Calculated properties

Within r²SCAN, Ba2 O6 Pb1 Sn1 (space group P4/mmm, tetragonal) (remark: doubtful) is found to have a density of states within about 0.2 eV of the Fermi energy of 0.018 states/eV per atom.

MnFe2Co2 (space group Fmmm) (-3% biaxial strain in the (001) plane, other dimensions held) was studied in GGA-PBE, where its density of states within about 0.2 eV of the Fermi energy equals 1.316 states/eV per atom, its spin polarization P close to the Fermi level equals -18.12 %, its maximum local spin moment equals 2.181 μB, its energy relative to the unstrained structure equals 32.57 meV per atom and its average of the two in-plane principal stresses (tension taken as positive) equals -16.95 GPa.

Within LDA, NaCl-type ScP is found to have a density of states within about 0.2 eV of the Fermi energy of 0.130 states/eV per atom.

Al1 In3 N2 P2 (space group P3m1, trigonal) (in the Ga3AlN2P2 lattice) was studied in GGA-PBE, where its density of states within about 0.2 eV of the Fermi energy equals 0.114 states/eV per atom.

Within r²SCAN+rVV10, Al1 Co4 Fe2 In1 (space group R-3m, rhombohedral) (biaxial ε∥ = +2.4%, (0001) plane) (remark: doubtful) is found to have a density of states within about 0.2 eV of the Fermi energy of 0.447 states/eV per atom and a spin polarization P close to the Fermi level of -22.20 %.

Ba3 Ca1 (space group Fm-3m, cubic) was studied in LDA, where its density of states within about 0.2 eV of the Fermi energy equals 1.651 states/eV per atom.

Within LDA, Mo1 Nb1 Se4 (space group P-6m2, hexagonal) (biaxial ε∥ = +1.6%, (0001) plane) is found to have a density of states within about 0.2 eV of the Fermi energy of 0.484 states/eV per atom.

Ge1 Nb1 Sb1 (space group P4/nmm, tetragonal) (uniaxially strained by +3% along [110], zero transverse strain) was studied in AM05, where its density of states within about 0.2 eV of the Fermi energy equals 0.295 states/eV per atom.

Within LAK, Ba1 O6 Ru1 Sr1 Ti1 (space group P4mm, tetragonal) is found to have a density of states within about 0.2 eV of the Fermi energy of 0.126 states/eV per atom.

Within GGA-PBEsol, W3Mn3Pt2 (space group P-6m2) (-3% biaxial strain in the (11-20) plane) is found to have a density of states within about 0.2 eV of the Fermi energy of 0.862 states/eV per atom, an energy relative to the unstrained structure of 36.69 meV per atom and an average of the two in-plane principal stresses (tension taken as positive) of -14.07 GPa.

γ-CuTi-type TiAg (biaxial ε∥ = +1.6%, (110) plane) was studied in rSCAN, where its density of states within about 0.2 eV of the Fermi energy equals 0.401 states/eV per atom and its average band velocity magnitude at EF equals 4.092 10⁵ m/s.

N2 Ta1 Zr1 (space group P4/mmm, tetragonal) was studied in LAK, where its density of states within about 0.2 eV of the Fermi energy equals 0.399 states/eV per atom and its average band velocity magnitude at EF equals 9.192 10⁵ m/s.

CoNiCuSn (space group P21/m) was studied in LDA, where its density of states within about 0.2 eV of the Fermi energy equals 1.023 states/eV per atom, its spin polarization P close to the Fermi level equals -44.30 % and its maximum local spin moment equals 1.004 μB.

Nb1 Ru4 Ta2 Ti1 (space group Cmmm, orthorhombic) (at 8 gigapascals) was studied in GGA-PBE, where its density of states within about 0.2 eV of the Fermi energy equals 0.884 states/eV per atom.

O6 Pb2 Ru1 Sn1 (space group Pmm2, orthorhombic) was studied in vdW-DF-cx, where its density of states within about 0.2 eV of the Fermi energy equals 0.398 states/eV per atom, its spin polarization P close to the Fermi level equals 7.28 % and its maximum local spin moment equals 0.859 μB.

Mo1 Na1 S3 (space group Pm-3m, cubic) was studied in LDA, where its density of states within about 0.2 eV of the Fermi energy equals 0.545 states/eV per atom.

MgHg2SnO5 (space group P3m1) was studied in PBE+D3(BJ), where its density of states within about 0.2 eV of the Fermi energy equals 0.481 states/eV per atom.

delta-NbN (at 3 gigapascals) was studied in WC, where its density of states within about 0.2 eV of the Fermi energy equals 0.466 states/eV per atom.

Within rSCAN, Ge1 Ir3 Si2 Ti3 (space group P-6, hexagonal) (biaxial ε∥ = +1%, (0001) plane) is found to have a density of states within about 0.2 eV of the Fermi energy of 0.728 states/eV per atom.

B6 Nd1 (space group Pm-3m, cubic) (at 2.5 gigapascals) was studied in GGA-PBEsol, where its density of states within about 0.2 eV of the Fermi energy equals 1.980 states/eV per atom, its spin polarization P close to the Fermi level equals 96.12 % and its maximum local spin moment equals 3.107 μB. In experiments on B6 Nd1 (Pm-3m) at ambient pressure, the ordered moment is 1.74 μB (for Nd, roughly).

Si4 Ti1 W1 (space group Amm2, orthorhombic) (biaxial ε∥ = +1.6%, (001) plane) was studied in GGA-PBE, where its density of states within about 0.2 eV of the Fermi energy equals 0.535 states/eV per atom, its energy relative to the unstrained structure equals 6.198 meV per atom and its average of the two in-plane principal stresses (tension taken as positive) equals 4.680 GPa.

Within r²SCAN, TaGe (space group P63/mmc) is found to have a density of states within about 0.2 eV of the Fermi energy of 0.794 states/eV per atom and an average band velocity magnitude at EF of 4.338 10⁵ m/s.

La1 Te3 (space group Cmcm, orthorhombic) (uniaxially strained by +2% along [010], zero transverse strain) was studied in PBE+D3(BJ), where its density of states within about 0.2 eV of the Fermi energy equals 0.232 states/eV per atom, its energy relative to the unstrained structure equals 2.005 meV per atom and its stress along the uniaxial loading direction (positive for tension) equals 1.024 GPa.

Within AM05, Nb2CoNiSi2 (space group R-3m) (remark: doubtful) is found to have a density of states within about 0.2 eV of the Fermi energy of 0.495 states/eV per atom.

Co1 Cu1 Pt2 (space group R3m, rhombohedral) was studied in AM05, where its density of states within about 0.2 eV of the Fermi energy equals 0.839 states/eV per atom, its average band velocity magnitude at EF equals 4.154 10⁵ m/s, its spin polarization P close to the Fermi level equals -50.51 % and its maximum local spin moment equals 1.917 μB.

O4 Ti1 W1 (space group Cmmm, orthorhombic) (uniaxially strained by -1% along [100]) was studied in GGA-PBEsol, where its density of states within about 0.2 eV of the Fermi energy equals 0.609 states/eV per atom.

Cu1 Ta1 (space group P4/mmm, tetragonal) was studied in PW91, where its density of states within about 0.2 eV of the Fermi energy equals 0.862 states/eV per atom and its average band velocity magnitude at EF equals 5.049 10⁵ m/s.

NiTi2S2Se2 (space group Cm) (-1% uniaxial strain along [100]) was studied in GGA-PBEsol, where its density of states within about 0.2 eV of the Fermi energy equals 0.380 states/eV per atom, its energy relative to the unstrained structure equals 0.757 meV per atom and its stress along the uniaxial loading direction (positive for tension) equals -1.357 GPa.

Ge1 N4 Si2 Sn1 (space group I-4, tetragonal) was studied in vdW-DF, where its density of states within about 0.2 eV of the Fermi energy equals 0.080 states/eV per atom.

B2 CoFe (space group Pm-3m, cubic) was studied in GGA-PBE, where its density of states within about 0.2 eV of the Fermi energy equals 0.580 states/eV per atom, its average band velocity magnitude at EF equals 4.524 10⁵ m/s, its spin polarization P close to the Fermi level equals -48.16 % and its maximum local spin moment equals 2.715 μB. In the lab, it shows an ordered moment of 3 μB (B2, for Fe, ordered alloy, approximate value, polarised neutron diffraction).

1T-TiSe2 (biaxial ε∥ = -0.75%, (0001) plane) was studied in LDA, where its density of states within about 0.2 eV of the Fermi energy equals 0.331 states/eV per atom, its average band velocity magnitude at EF equals 4.416 10⁵ m/s, its energy relative to the unstrained structure equals 1.068 meV per atom and its average of the two in-plane principal stresses (tension taken as positive) equals -1.114 GPa.

Within GGA-PBE, Fe1 Ge2 Mn1 (space group P21, monoclinic) (uniaxially strained by -0.8% along [100]) is found to have a density of states within about 0.2 eV of the Fermi energy of 0.702 states/eV per atom, a spin polarization P close to the Fermi level of -64.38 %, a maximum local spin moment of 1.969 μB, an energy relative to the unstrained structure of 0.548 meV per atom and a stress along the uniaxial loading direction (positive for tension) of -1.726 GPa.